| Crystal | Space group | Case | Method | Result | lab value |
|---|---|---|---|---|---|
| monoclinic ZnN<sub>2</sub>F<sub>2</sub> | C2/m | under 0.5 GPa | SevenNet-l3i5+D3(BJ) (machine-learned potential) | min. optical phonon freq. at Γ (imag. as negative) 28.39 cm⁻¹ | - |
| orthorhombic CdSe | Cmc2<sub>1</sub> | - | r2SCAN | bulk modulus 52 GPa | CdSe (P63mc): bulk modulus 53.4 GPa |
| orthorhombic Fe<sub>2</sub>BiSbO<sub>8</sub> | Immm | ε_[100] = +0.8%, uniaxial | HSE06 | mean atomic volume 11.5 Å³/atom | - |
| tetragonal KRbAl<sub>2</sub>Si<sub>2</sub> | P4mm | - | HSE12 | calculated E<sub>g</sub> 0.00 eV | - |